{"compound": "TaWSe2Te2", "space_group": "P3m1", "system": "I substituting for Te (next to 3 W), 12.5% I", "method": "rev-vdW-DF2", "a-axis lattice constant [Å]": 3.499, "lattice parameter c [Å]": 13.35, "⟨dNN⟩ (dopant site, 3-fold coordination) [Å]": 2.765, "per-atom volume change ΔV/V0 [%]": -1.164}
{"compound": "ordered Rb0.5K0.5H", "space_group": "R-3m", "system": "K-site Ba, substituted fraction x = 1/7", "method": "PET-OMat-S (machine-learned potential)", "energy of substitution [eV]": 0.07}
{"compound": "BaPtGe", "space_group": "P213", "method": "DFT (PBE)", "E_form [eV/atom]": -0.89}
{"compound": "TiPtSi", "space_group": "F-43m", "system": "neutral Ti-on-Pt antisite, 24-atom cell, from the pure elements", "method": "DFT (r2SCAN)", "remark": "doubtful: it includes the strain energy of another functional's geometry", "E_f [eV]": 4.82}
{"compound": "MgZnSSe", "space_group": "P3m1", "system": "(11-20)-oriented surface, 10.1 Å thin film", "method": "DFT (PBE)", "surface energy per unit area [J/m²]": 0.30}
{"compound": "CdZnSeS", "space_group": "Pmm2", "system": "S-site P, substituted fraction x = 1/8", "method": "MACE-MPA-0+D3(BJ) (machine-learned potential)", "energy of substitution [eV]": 1.56}
{"compound": "claudetite (As2O3)", "space_group": "P21/c", "method": "PBE+D3(BJ)", "E_form [eV/atom]": -1.21, "observed": "formation enthalpy -312.8 kcal/mol for As4O6, or -1.356 eV/atom (monoclinic, 298 K)"}
{"compound": "ordered Ge0.5Si0.5O2", "space_group": "C2", "system": "neutral Si vacancy, 36-atom simulation cell", "method": "DFT (PBE)", "calculated maximum gap around the Fermi energy [eV]": 1.887, "calculated energy gap between occupied and unoccupied states [eV]": 0.441}
{"compound": "Ta-Ni-Al compound TaNiAl2", "space_group": "I-4m2", "method": "WC", "remark": "doubtful: it includes the strain energy of another functional's geometry", "E_form [eV/atom]": -0.20}
{"compound": "PtNiGe2 (platinum nickel germanide)", "space_group": "Pmn21", "system": "(100)-oriented surface, 7.2 Å thin film", "method": "DFT (PBEsol)", "mean distance to the closest neighbouring atom [Å]": 2.383, "z_max − z_min of the slab's atomic positions [Å]": 5.611, "shortest interatomic distance d_min [Å]": 2.306}
{"compound": "TiMoCoAl5", "space_group": "P4/mmm", "system": "neutral Ti vacancy, 32-atom cell", "method": "DFT (PBE)", "density of states within about 0.4 eV of the Fermi energy [states/eV per atom]": 0.668}
{"compound": "Ta2VMoO6 (tantalum vanadium molybdenum oxide)", "space_group": "R3", "method": "vdW-DF", "remark": "doubtful: it includes the strain energy of another functional's geometry", "mixing energy relative to V3MoO6 and Ta3MoO6 in the R3 structure [meV/atom]": -79.34}
{"compound": "shandite-type Co3InSnS2", "system": "Sn-site Bi, substituted fraction x = 1/4", "method": "PW91", "total spin moment per cell [μ_B]": 1, "highest spin moment of any atom [μ_B]": 0.117}
{"compound": "InAl2N3 (indium aluminum nitride)", "space_group": "P3m1", "system": "(11-20)-oriented surface, 8.1 Å thin film", "method": "DFT (r2SCAN)", "ionisation energy [eV]": 5.28}
{"compound": "ScAlTaVO8", "space_group": "I-4", "method": "PET-OMAD-S+D3(BJ) (machine-learned potential)", "highest Gamma-point phonon wavenumber of the calculated cell [1/cm]": 808.6}
{"compound": "MnCo2Ge (manganese cobalt germanide)", "space_group": "Fm-3m", "system": "(110)-oriented surface, 6.0 Å thin film", "method": "DFT (PBE)", "workfunction [eV]": 4.63}
{"compound": "cristobalite-like GeSe2", "space_group": "I-42d", "method": "DFT (PBEsol)", "volume per atom [Å³ per atom]": 26.8}
{"compound": "ordered Cd0.5Zn0.5Te", "space_group": "R3m", "method": "MACE-MPA-0+D3(BJ) (machine-learned potential)", "volume per atom [Å³ per atom]": 31.8}
{"compound": "AsSbSe3", "space_group": "Pnma", "system": "neutral Se-on-Sb antisite defect, 40-atom simulation cell, with respect to the elemental phases", "method": "DFT-LDA", "remark": "doubtful: it includes the strain energy of another functional's geometry", "E_f [eV]": 1.34}
{"compound": "In5Al2As5Sb2", "space_group": "R3m", "method": "SevenNet-0 (machine-learned potential)", "compression modulus [GPa]": 44}
{"compound": "ordered Ge0.25Si0.75O2", "space_group": "Immm", "system": "Ge-site Bi, substituted fraction x = 1/4", "method": "WC", "highest spin moment of any atom [μ_B]": 0.223}
{"compound": "W3Ge2Si4", "space_group": "C2/m", "method": "MACE-MPA-0 (machine-learned potential)", "volume per atom [Å³ per atom]": 14.1}
{"compound": "Fe2AlO4 spinel", "space_group": "Fd-3m", "method": "DFT (PBEsol)", "E_form [eV/atom]": -1.82}
{"compound": "Hf3ZrN4Cl4", "space_group": "Cm", "system": "sheet, 2 layers", "method": "optB88-vdW", "CBM depth below vacuum [eV]": 4.77}
{"compound": "NbWS2Te2", "system": "freestanding sheet", "method": "DFT (r2SCAN)", "a-axis lattice constant [Å]": 3.464, "b-axis length [Å]": 6.007, "thickness between the outermost atoms [Å]": 3.359}
{"compound": "In2Ga2S3Te", "space_group": "Cm", "system": "sheet, 2 layers", "method": "PBE+D3(BJ)", "energy of cleavage [J/m²]": 0.27}
{"compound": "ordered AlSe0.625S0.375", "space_group": "P3m1", "system": "Al-site Zn (site 5 of 8), substituted fraction x = 1/24", "method": "r2SCAN+D3(BJ)", "a-axis lattice constant [Å]": 3.688, "lattice parameter c [Å]": 31.96, "⟨dNN⟩ (dopant site, 4-fold coordination) [Å]": 2.440, "per-atom volume change ΔV/V0 [%]": -0.705}
{"compound": "Co-Pt-Pd-Ni compound Co2PtPdNi8", "space_group": "Pm", "method": "DFT (PBE)", "volume per atom [Å³ per atom]": 11.8}
{"compound": "cuprostibite (dicopper antimonide)", "system": "(001)-oriented surface, 12.3 Å thin film", "method": "DFT (PBE)", "remark": "doubtful", "density of states within about 0.2 eV of the Fermi energy [states/eV per atom]": 0.403}
{"compound": "MnP-type chromium phosphide", "space_group": "Pnma", "method": "SevenNet-0 (machine-learned potential)", "E_form [eV/atom]": -0.63, "observed": "formation enthalpy -124 kJ/mol, or -0.643 eV per atom (give or take 0.044, at 298 K, by chemical transport)"}
{"compound": "Ni-Au-Sn compound NiAuSn8", "space_group": "C222", "method": "DFT (PBEsol)", "density of states within about 0.2 eV of the Fermi energy [states/eV per atom]": 0.363}
{"compound": "Rb2GeSe3", "space_group": "C2/m", "system": "I substituting for Se (site 1 of 3), 5.56% I", "method": "DFT (PBEsol)", "highest spin moment of any atom [μ_B]": 0.135}